Calculated properties

Within r2SCAN+D4, cubic aluminum arsenide is found to have a volume of 22.7 Å³ per atom. In experiments on it, the volume is 22.67 Å³/atom (diffraction).
Within HSE06, BaCa2Zn2 (space group Cmmm, #65) is found to have a volume of 34.9 Å³ per atom.
Mg2NbZn3 (space group P4/mmm, #123) was studied in BEEF-vdW, where its D(E) averaged from about 0.2 eV below to about 0.2 eV above E_F equals 0.443 states/eV per atom.
B5N3PAs (space group Imm2) was studied in r2SCAN (remark: without LO-TO splitting), where its maximum zone-center phonon frequency (no LO-TO splitting) equals 1039 cm-1.
Within r2SCAN+SOC, AgLaSb2 (space group P4/nmm, #129) is found to have a volume of 26.9 Å³ per atom.
CaAgSb (space group F-43m) was studied in PBEsol, where its Voigt–Reuss–Hill shear modulus equals 28.72 GPa, its polycrystalline Young's modulus (Hill) equals 73.79 GPa, its stiffness matrix element C11 equals 87.87 GPa, its stiffness matrix element C12 equals 41.77 GPa, its stiffness matrix element C44 equals 33.26 GPa and its Poisson's ratio (Hill) equals 0.285.
Within MACE-MPA-0 (machine-learned potential), TaPt (space group Pmma) (+2% uniaxial strain along [001], other dimensions held) is found to have an energy difference ΔE with respect to the unstrained lattice of 7.773 meV atom⁻¹ and a σ (uniaxial, tension positive) of 7.281 GPa.
Within HSE06, CsPSSe2 (space group Immm, #71) (+0.8% uniaxial strain along [100]) is found to have a theoretical minimum vertical band gap of 2.438 eV, an energy difference ΔE with respect to the unstrained lattice of 0.131 meV atom⁻¹ and a σ (uniaxial, tension positive) of 0.139 GPa.